Computed values

formula, space group, case, functional, remark, result, measured
rock-salt NSc(001) surface, #225, 13.5 Å film, LDA, doubtful: it includes the strain energy of another functional's geometry, surface energy 1.52 J m⁻², -
SnSi3C2Ge2, R3m, -, PBE, -, density of states N(E) averaged over approximately EF ± 0.4 eV 0.110 states/eV per atom, -
B2 AlFe(110) surface, -, 6.0 Å film, LDA, -, calculated electronic band gap 0.00 eV, "bulk AlFe (Pm-3m): band gap = 0 eV (metallic, no gap)"
HfS4Ti, #7, -, r2SCAN, -, ΔHf -1.53 eV atom⁻¹, -
Ge2MoSi2W(110) surface, #12, 9.0 Å film, PBEsol, -, density of states N(E) averaged over approximately EF ± 0.2 eV 0.495 states/eV per atom, -
Hf3S4Se4Ti, #156, "neutral V_Se (site 3 of 4), 48-atom cell", PBE+D3(BJ), -, mean outward displacement of first-shell atoms from the defect site 0.248 Å; largest host-atom relaxation distance 0.268 Å, -
Ga2In4SSe5, #8, "nanosheet, 2 layers", PBE+D3(BJ), -, calculated electronic band gap 1.13 eV, -
CFe2Ti, #225, -, LDA, -, a-axis length 5.273 Å; crystal density 7.773 g cm⁻³; average nearest-neighbour interatomic distance 2.283 Å; average nearest-neighbor distance around C (CN = 8) 2.283 Å, -
Co6TaTi, #123, "Mo_Ta, 1 in 4", LDA, -, a-axis length 3.523 Å; c-axis lattice parameter 7.023 Å; mean dopant-site bond length (CN = 12) 2.476 Å; relative change in volume per atom -0.526 %, -
Al3PAsSb, Imm2, "(010) surface, 8.2 Å film", PBEsol, -, E_vac − E_CBM 4.30 eV, -
Al4Ga4N5P3, #6, -, SevenNet-0 (machine-learned potential), -, incompressibility 102 GPa, -
Al2CuRh, #123, "Zn_Al, 1 in 16", PBEsol, -, ΔE_sub 0.63 eV, -
AlN2Sc(010) surface, #12, 4.5 Å film, PBEsol, -, average nearest-neighbour interatomic distance 1.989 Å; extent of the slab's atomic coordinates along the surface normal 3.037 Å; shortest nearest-neighbor distance 1.918 Å, -
Mg4SeTe3(010) surface, #8, 9.0 Å film, PBE, -, average nearest-neighbour interatomic distance 2.666 Å; extent of the slab's atomic coordinates along the surface normal 7.411 Å; shortest nearest-neighbor distance 2.517 Å, -
PtAu, -, "(110) film, about 12 Å thick ({100} on the underlying cubic axes)", PW91, -, density of states N(E) averaged over approximately EF ± 0.2 eV 0.934 states/eV per atom, -
C54 Si2Ti(100) surface, #70, 7.2 Å film, PBE, -, density of states N(E) averaged over approximately EF ± 0.2 eV 0.646 states/eV per atom, -
argutite (GeO2), -, "(101)-oriented surface, 7.3 Å film", PBEsol, -, average nearest-neighbour interatomic distance 1.806 Å; extent of the slab's atomic coordinates along the surface normal 6.714 Å; shortest nearest-neighbor distance 1.771 Å, -
AlBN2(010) surface, #26, 5.0 Å film, PBEsol, -, IP 5.22 eV, -
NbS3SeW, #8, -, PBE+D3(BJ), -, density of states N(E) averaged over approximately EF ± 0.2 eV 0.449 states/eV per atom, -
PtS7SeSn3, #160, "As_Se, 1 in 4", PBE, -, total magnetization of the cell 0.999 μ_B; maximum spin magnetic moment on a single atom 0.479 μ_B, -
hcp Cd(0001) surface, -, 15.9 Å film, PBEsol, -, vacuum work function 4.03 eV, Cd (P63/mmc): work function = 4.1 eV (value at 0 K)
Cd4S3Se, #215, -, PBE+D4, -, volume 26.4 Å3/atom, -
B6La, #221, "neutral B_i, 28-atom cell", PBEsol, -, density of states N(E) averaged over approximately EF ± 0.4 eV 0.135 states/eV per atom, -
FeNi2Pt, #47, -, PBEsol, -, frequency of the lowest Γ-point optical mode (negative values denote imaginary frequencies) 120.1 1/cm, -